GFN1-xTB (tight binding) predicts that ZrS₃ (zirconium trisulfide) in P2₁/m (+2.25% shear strain between [001] and [010]) (remark: doubtful: it relaxed to a cell whose proportions differ from the given one's by over 8%) has a harmonic mean of the directional hole effective masses of 1.380 m_e, an E(ε) − E(0) of 1.050 meV/atom and a shear stress of 0.781 GPa. When unstrained ZrS3 (P21/m) is measured, the hole mass is 0.49 m_e (along a, nano-ARPES).

PBEsol predicts that Ag₂Cu₃ in R3̄m (on the lattice of Rh2Cu3) has a calculated VBM–CBM gap of 0.00 eV.

optB88-vdW predicts that CBr3F3Ge in C2/m (at 4 GPa) has a harmonic mean of the directional hole effective masses of 1.516 m_e.

r2SCAN gives RbNaIrF₆ in P312 a magnetic moment of 0.11 μB/atom.

AM05 predicts that MgTi₃Cu₄ in R3̄m has an electronic density of states near the Fermi level (within about 0.2 eV) of 1.006 states/eV per atom, a spin polarisation near the Fermi level of -0.14 % and a largest atomic spin magnetic moment of 0.588 μ_B.

HSE06 predicts that full-Heusler YPd₂Sb has an electronic density of states near the Fermi level (within about 0.2 eV) of 0.178 states/eV per atom, an average electron speed at the Fermi level of 6.123 10⁵ m/s, an elastic constant C11 of 114.6 GPa, an elastic constant C12 of 117.4 GPa and an elastic constant C44 of 41.86 GPa.

DSH predicts that NaLi₂CrF₆ in R3̄ has a calculated VBM–CBM gap of 11.86 eV.

HSE06 gives La5TiSe4 in I4/m an electronic density of states near the Fermi level (within about 0.2 eV) of 0.450 states/eV per atom, a spin polarisation near the Fermi level of -13.17 % and a largest atomic spin magnetic moment of 2.537 μ_B.

PET-OMat-S (machine-learned potential) predicts that CrPt₅ in P4/mmm (+1% biaxial strain in the (001) plane) has an E(ε) − E(0) of 2.218 meV/atom and a direction-averaged in-plane stress σ_ip (positive for tension) of 2.290 GPa.

r2SCAN gives Cu₂NiSn in R3m (at 10 GPa) a cell length a of 4.159 Å, a c of 20.39 Å, a density ρ of 9.930 g/cm3, an average nearest-neighbor distance of 2.515 Å, a shortest Sn–X distance (X in the first shell) of 2.504 Å and a maximum first-shell Sn–neighbour separation r_max of 2.999 Å.

optB86b-vdW gives Au2NiSn in P4/mmm a calculated VBM–CBM gap of 0.00 eV.

HSE06+D3 predicts that TiPt₂SSe₅ in Cm has a calculated lowest direct bandgap of 1.215 eV.

MS-PBEl predicts that Ta₆NiPt in Pm3̄ has an electronic density of states near the Fermi level (within about 0.2 eV) of 0.983 states/eV per atom.

PBEsol gives ScMo2B6 in P6/mmm an electronic density of states near the Fermi level (within about 0.4 eV) of 0.393 states/eV per atom, a G_H of 204.6 GPa, a polycrystalline Young's modulus (Hill) of 493.9 GPa, an elastic constant C11 of 603.1 GPa, an elastic constant C12 of 109.9 GPa and an elastic constant C13 of 178.3 GPa.

r2SCAN gives Y5P4Sb in R-3m (-4.5% biaxial strain in the (10-10) plane) a relative change in the (101̄0) interplanar spacing of 3.361 %.

r2SCAN predicts that Ge₃Si₄C₃ in Cm (+1.5% biaxial strain in the (100) plane, other dimensions held) has an average nearest-neighbor distance of 2.028 Å, a shortest C–X distance (X in the first shell) of 1.907 Å and a maximum first-shell C–neighbour separation r_max of 2.087 Å.

PET-OMat-S (machine-learned potential) predicts that Re₃Pt₁₂Co in P4/mmm has a G_H of 86.88 GPa, a polycrystalline Young's modulus (Hill) of 233.2 GPa, an elastic constant C11 of 329.5 GPa, an elastic constant C12 of 202.4 GPa, an elastic constant C13 of 203.3 GPa and an elastic constant C33 of 334.7 GPa.

r2SCAN gives eta-AuSn₄ in Ccce (+1% uniaxial strain along [010]) a calculated VBM–CBM gap of 0.00 eV.

BLYP predicts that ScAgLiAl in F4̄3m has a cell volume per atom of 17.7 A^3/atom.

PBEsol gives MgHg4S4Se in Imm2 a cell volume per atom of 25.5 A^3/atom.

PBEsol+SOC gives VSn2Pt2S10 in P-3m1 a largest atomic spin magnetic moment of 0.005 μ_B.

HSE06 predicts that LiTaTe₂ in P6₃/mmc has a cell volume per atom of 22.3 A^3/atom.

HSE06 predicts that Si₂CN₄ in Aea2 (-4.5% biaxial strain in the (010) plane, other dimensions held) has an electron effective mass of 0.69 m_e.

PBEsol gives MoWAl2Co4 in Amm2 a cell volume per atom of 12.2 A^3/atom.